Simulation summary

formula; space group; case; theory; remark; cell volume per atom [Å³/atom]; measured
Rh; R-3m; at 1.5 GPa; r²SCAN; -; 13.7; Rh (Fm-3m) at ambient pressure: volume 13.75 Å³/atom (diffraction)
L12 FePd3; Pm-3m; -1.6% uniaxial strain along [110]; HISS; doubtful: the cells may be in different spin or electronic states, so their differences needn't come from the stated change; 14.7; -
MoMnFeGa; F-43m; -; WC; -; 12.2; -
CoAg5; P4/mmm; -; EAM (force field); -; 16.2; -
TiNb15; Pm-3m; -; PET-OMat-S (machine-learned potential); -; 18.2; -
Ni3AgSb2Bi; Cm; -0.75% [001] uniaxial strain; PET-MAD-S 1.6 (machine-learned potential); -; 18.3; -
Ta3Mo4; I4/mmm; -; PET-OMat-S (machine-learned potential); -; 16.7; -
Ba2Al3FeO8; P3; -; HSE06; -; 15.3; -
Ga2Al2B3As7; R3m; -; r²SCAN; -; 18.9; -
Ca2ZnSn; Fm-3m; -; r²SCAN; -; 26.7; -
C7H16F3NO3S; P-1; at p = 2 GPa; r²SCAN+rVV10; -; 8.2; C7H16F3NO3S (P-1) at ambient pressure: volume 10.01 Å³/atom (173 K, diffraction)
Gd4SnPTe2; P2/m; ordered P2/m structure with 46% unlike-atom pairs; GGA-PBEsol; -; 27.6; -